We ran GGA-PBEsol on monoclinic SnGe₂Si₃N₈ [C2] (+1% biaxial strain in the (001) plane) and found that its a is 9.575 Å, its cell parameter along the b axis is 6.868 Å, its c is 6.661 Å, its mass per unit volume is 4.895 g/cm3, its average nearest-neighbor distance is 1.779 Å and its shortest bond length from Sn to its first coordination sphere is 1.991 Å. We ran GGA-PBE on rhombohedral HfMgAs₂ [R3̄m] (remark: without LO-TO splitting) and found that its top zone-centre optical mode is 233 cm^-1. When trigonal Ti₂ZrN₃ [P3̄m1] (P-3m1 order with 33% unlike pairs) is calculated with vdW-DF-cx, the near-Fermi-level density of states (DOS, window half-width ≈ 0.4 eV) is 0.373 states/eV per atom. We ran r²SCAN on Zn2SSe [P3m1] (+1.6% biaxial strain in the (0001) plane, other dimensions held) and found that its harmonic average of the effective mass of holes over crystal directions is 0.398 m₀, its strain energy is 5.287 meV/atom and its average in-plane stress (σ_xx + σ_yy)/2 (tensile > 0) is 2.523 GPa. We ran PET-OMat-S (machine-learned potential) on Ag2In2GeS6 [Cc] and found that its mean atomic volume is 24.4 Å^3/atom. We ran RPBE on trigonal Ag₃FBr₂ [P3̄m1] and found that its lowest ω_opt(Γ) (< 0 if imaginary) is 26.50 cm^-1. When WMoO6 [Cmm2] is calculated with r²SCAN, the a is 10.72 Å, the cell parameter along the b axis is 10.74 Å, the c is 3.913 Å, the mass per unit volume is 5.540 g/cm3 and the average nearest-neighbor distance is 1.774 Å. When trigonal Ga₃In₅Se₆S₂ [P3m1] (-0.8% uniaxial strain along [0001]) is calculated with PBE+D3(BJ), the harmonic average of the effective mass of holes over crystal directions is 0.179 m₀, the strain energy is 0.219 meV/atom and the uniaxial tensile stress (negative in compression) is -0.298 GPa. We ran r²SCAN on A15 V₃Ge [Pm3̄n] and found that its near-Fermi-level density of states (DOS, window half-width ≈ 0.2 eV) is 1.311 states/eV per atom. We ran LDA on Cd3Sc2SiO8 [Cm] (on the lattice of Cd3Ga2SiO8) and found that its electron band mass is 0.36 m₀. We ran HSE on tetragonal Al₄YN₅ [I4/mmm] and found that its calculated energy gap is 1.81 eV. We ran GGA-PBEsol on trigonal Cu₃NbTi₂ [P3m1] (at 15 GPa) and found that its mean atomic volume is 13.0 Å^3/atom. We ran mBJ on wolframite nickel tungsten oxide (+1.5% biaxial strain in the (001) plane) and found that its magnetic moment is 0.33 μB/atom. We ran EAM (force field) on monoclinic AlCu₃Ni₂ [Pm] (remark: without LO-TO splitting) and found that its top zone-centre optical mode is 339 cm^-1. When monoclinic SnGe₄SeTe₄ [Cm] (-1% biaxial strain in the (010) plane) is calculated with GGA-PBEsol (remark: doubtful: the gap is so narrow that the bands may be inverted), the electron band mass is 0.11 m₀. We ran PBE+D3 on hexagonal SnP (tin monophosphide) [P6̄m2] and found that its near-Fermi-level density of states (DOS, window half-width ≈ 0.2 eV) is 0.382 states/eV per atom and its ⟨v_F⟩ is 10.49 10⁵ m/s. We ran rev-vdW-DF2 on Pb2SSe [P4/nmm] and found that its mass per unit volume is 7.805 g/cm3, its average nearest-neighbor distance is 2.985 Å, its a is 4.294 Å, its c is 12.13 Å and its average distance from the Pb site to its 3 nearest neighbors is 3.015 Å. When monoclinic PbSn₄Ge₃ [Pm] (+0.75% shear strain between [010] and [001]) is calculated with GGA-PBE, the near-Fermi-level density of states (DOS, window half-width ≈ 0.2 eV) is 0.105 states/eV per atom. When tetragonal In₈FeGd₂ [P4/mmm] is calculated with PBE+U, the magnetic moment is 1.18 μB/atom. When cubic AuCa₆SiN₂ [Fm3̄m] is calculated with GGA-PBEsol, the bulk modulus B_0 is 61 GPa. In the lab, RbCl (Fm-3m) shows a volume of 35.63 Å³/atom (diffraction). We ran r²SCAN+rVV10 on rock-salt RbCl [Fm-3m] and found that its mean atomic volume is 35.1 Å^3/atom. We ran LDA+SOC on cubic perovskite sodium metatantalate (at 8 GPa) (remark: doubtful) and found that its harmonic average of the effective mass of holes over crystal directions is 1.563 m₀. We ran GGA-PBE on orthorhombic Sn₂AlPtLa₂ [Imm2] and found that its near-Fermi-level density of states (DOS, window half-width ≈ 0.2 eV) is 0.681 states/eV per atom. When YSc4N5 [I4/m] (-2% biaxial strain in the (110) plane) is calculated with HSE, the calculated E_g^dir is 1.413 eV.